Computed values

According to DFT-r2SCAN, tetragonal Zr2TiGeO8 (space group I-4) has a theoretical band gap of 3.65 eV. At the DFT-r2SCAN level, Ir2MoGa (space group I4/mmm) shows a density of 15.68 g/cm³, a cohesive energy of 5.94 eV/atom and a states at Fermi level of 0.64 per eV per atom. Measurements on TlSe (I4/mcm) find a hole mass of 0.6 m_e (conductivity and Hall effect). At the DFT-r2SCAN level, tetragonal thallium monoselenide shows a hole mass in the heaviest direction of 1.15 mₑ, a holes' distance to the next band at their edge of 0.95 eV, an electrons' least distance to the next band, among the states near their edge of 1.31 eV, a holes' least distance to the next band, among the states near their edge of 0.85 eV, a distance from the electrons' edge to the other spin's of 0.00 eV and a distance from the holes' edge to the other spin's of 0.00 eV. According to DFT-PBEsol, chalcopyrite MgSiAs2 (space group I-42d) has a mean width of the phonons, as a share of their frequency, at 300 K by the Boltzmann equation in PBEsol of 0.7 %, a lattice thermal conductivity in its worst direction at 300 K by the Boltzmann equation in PBEsol of 10.76 W/(m K), a ratio of the best direction's lattice thermal conductivity to the worst's at 300 K by the Boltzmann equation in PBEsol of 1.08, a lattice thermal conductivity in its best direction at 300 K by the Boltzmann equation in PBEsol of 11.65 W/(m K), a free path beyond which half of the heat is carried at 300 K by the Boltzmann equation in PBEsol of 132.0 nm and a mean lattice thermal conductivity with one isotope of each element at 300 K by the Boltzmann equation in PBEsol of 11.47 W/(m K). According to DFT-HSE06, Cs3Ta3O6(BO3)2 (space group P31m) has a theoretical band gap of 4.17 eV. At the r²SCAN+rVV10 level, monoclinic KNa2BP2 (space group P21/c) shows a change of the mean refractive index with pressure of 25.96 10⁻³ per GPa, a largest acousto-optic figure of merit for longitudinal sound of 45.88 10⁻¹⁵ s³/kg and a largest Brillouin figure n⁷p²/ρv of 1222 10⁻⁹ m² s/kg. At the r²SCAN+D4 level, orthorhombic Ti(CN2)2 (space group Pbcn) shows a magnetic moment of 0.00 μB per atom. At the r²SCAN, of the electrons alone, at long wavelengths level, rhombohedral Na2Sn2O3 (sodium tin oxide) (space group R32) shows a refractive index of 2.257 and a birefringence of 0.216. At the DFT-HSE06 level, durangite (NaAl(AsO4)F) shows a theoretical least direct gap of 6.01 eV. According to DFT-r2SCAN, Sr2Hg2U3O12 (space group C2/m) has a magnetic moment of 0.00 μB per atom. According to BEEF-vdW, NaSrMoN3 (space group Cc) has a density of 3.89 g/cm³. At the DFT-r2SCAN level, rhombohedral intermetallic Ba2Rh3Ir (space group R-3m) shows a formation energy of -0.15 eV per atom. At the PET-OMat, Reuss's bound at 300 K (on a structure that the potential relaxed and DFT didn't) level, cubic LiScNi2H6 (lithium scandium nickel hydride) (space group Fm-3m) shows a Reuss bulk modulus at 300 K by a learned potential of 101 GPa. According to DFT-r2SCAN, orthorhombic LuSF (space group Pnma) has a shear modulus of 58 GPa. According to DFT-r2SCAN, orthorhombic Ti2TaB4 (titanium tantalum boride) (space group Pmm2) has a resistivity at 300 K of a square wire 8 nm wide in r2SCAN of 26.6 μΩ cm. According to DFT-r2SCAN, tetragonal BaBe2N2 (barium beryllium nitride) (space group I4/mcm) has a density of 4.53 g/cm³, an energy above competing phases of -109 meV/atom and a cohesive energy of 4.99 eV/atom.